Crystal  Space group  System  Functional  Remark  Result  expt.
TlScTe2  R3m  -  DFT (PBEsol)  -  elastic constant C44 24.05 GPa; Poisson's ratio (Hill average) 0.270; longitudinal speed of sound in a polycrystal 3.082 km/s; transverse speed of sound in a polycrystal 1.729 km/s; elastic Debye temperature 184.0 K  -
α-P2W  -  -3% biaxial strain in the (100) plane  DFT-LDA  -  calculated band gap 0.00 eV  unstrained P2W (Cmc21): band gap = 0 eV (a metal, no gap)
fluorite-type Ga2Pt  -  +2% uniaxial strain along [001]  DFT (r2SCAN)  -  density of states within about 0.2 eV of the Fermi level 0.355 states/eV per atom; mean Fermi velocity 11.22 10⁵ m/s; Drude plasma energy (mean over directions) 8.491 eV; Drude plasma energy (in the basal plane) 8.338 eV; Drude plasma energy (along c) 8.789 eV; resistivity times mean free path, ρλ (mean over directions) 8.111 10⁻¹⁶ Ω m²  -
CsCl2  C2/m  -  DFT (r2SCAN)  -  volume 39.2 Å³/atom  -
AgInSn2  Pmm2  -  WC  doubtful  density of states within about 0.2 eV of the Fermi level 0.375 states/eV per atom  -
Li2Ta3Nb3O16  C2  -  r²SCAN+D3(BJ)  -  mean electronic relative permittivity 4.978; long-wavelength refractive index (mean over directions) 2.231  -
Fe4Ni5  I4/mmm  -  DFT (PBEsol)  -  lowest optical phonon at the zone centre (negative if imaginary) 156.8 cm⁻¹  -
AuGaTe2  P1  -0.5% biaxial strain in the (001) plane  DFT-LDA  -  calculated smallest direct gap 0.731 eV  -
AlN6Sc4Y  Amm2  -  TM  -  calculated band gap 0.27 eV  -
β-Al2O5Ti  Cmcm  +2.4% uniaxial strain along [010]  r²SCAN+D3(BJ)-ATM  -  calculated smallest direct gap 3.694 eV  -
AgCd2GaTe4  I-42m  +0.5% biaxial strain in the (001) plane  DFT (PBEsol)  -  energy relative to the unstrained cell 0.221 meV/atom; mean in-plane stress, positive in tension 0.220 GPa  -
K3ScCl6  R-3  -  DFT (PBEsol)  -  static dielectric constant 6.5  -
NaPSe2  R3m  -  M06-SX  -  calculated smallest direct gap 1.662 eV  -
Mo4GaGeC2  P-6m2  -  MS0  -  calculated band gap 0.00 eV  -
CO2  Pa-3  at 4 GPa  DFT-LDA  without LO-TO splitting  highest zone-center phonon frequency 2403 cm-1  CO2 (alpha-CO2 (cubic), Pa-3): highest zone-centre phonon = 2344 cm⁻¹ (film, 65 K, infrared transmission spectroscopy)
Cu4InSc  F-43m  -  DFT (PBEsol)  -  volume 14.1 Å³/atom  -
ordered AgIn0.5Ga0.5S0.5Se1.5  P1  -  r²SCANh  -  calculated band gap 1.39 eV  -
Al4GeO8  C2/m  -  MACE-MPA-0 (machine-learned potential)  -  shear modulus (Hill average) 95.35 GPa; Young's modulus (Hill average) 240.9 GPa; Poisson's ratio (Hill average) 0.263; longitudinal speed of sound in a polycrystal 8.765 km/s; transverse speed of sound in a polycrystal 4.970 km/s; elastic Debye temperature 758.4 K  -
CuSnY2  P4/mmm  on the lattice of Y2AgSn  hybrid DFT (HSE06)  -  density of states within about 0.2 eV of the Fermi level 0.728 states/eV per atom; mean Fermi velocity 3.463 10⁵ m/s  -
CuPd  P-6m2  -  DFT (PBEsol)  -  elastic constant C13 126.6 GPa; elastic constant C33 305.9 GPa; elastic constant C44 48.58 GPa; Poisson's ratio (Hill average) 0.345; longitudinal speed of sound in a polycrystal 5.015 km/s; transverse speed of sound in a polycrystal 2.441 km/s  -
Al2Ru3Ti  P-3m1  -  DFT-LDA  -  density of states within about 0.4 eV of the Fermi level 0.620 states/eV per atom; shear modulus (Hill average) 113.5 GPa; Young's modulus (Hill average) 293.8 GPa; highest zone-centre vibration of the computed cell 356.6 cm⁻¹; energy of mixing from RuAl and RuTi in the Pm-3m structure -47.48 meV/atom; Poisson's ratio (Hill average) 0.295  -
SnTi2Se6  C2/m  -  rVV10  -  calculated band gap 0.00 eV  -
GaAlN2  R3m  -0.5% uniaxial strain along [11-20]  DFT (r2SCAN)  -  energy relative to the unstrained cell 0.310 meV/atom; uniaxial stress, positive in tension -1.635 GPa  -
As4CdWZn2  I-42m  -  rev-vdW-DF2  -  density of states within about 0.2 eV of the Fermi level 0.210 states/eV per atom  -